Compound; Space group; System; Method; Remark; Result; measured
bcc molybdenum(110); -; d_slab = 6.6 Å; WC; -; workfunction 4.78 eV; work function = 4.95 eV ((110) face)
Mo4SSeTe6; Pm; neutral vacancy on the tellurium sublattice (V_Te) (site 4 of 6), 24-atom supercell, elemental reference states; DFT (LDA); doubtful: it includes the strain energy of another functional's geometry; ΔE_f 2.92 eV; -
Tl2CdGeTe4; I-42m; (100) surface, 12.5 Å film; DFT (PBEsol); -; EA 4.61 eV; -
Cs5RbCl6; P-3m1; neutral vacancy on the chlorine sublattice (V_Cl) (site 1 of 3), simulation box of 36 atoms; PBE+D3; doubtful: the moment doesn't fit the electron count, so bands are partly filled on this k-mesh; "net spin magnetization integrated over the cell 0.557 μ_B; largest local magnetic moment (spin contribution) 0.070 μ_B"; -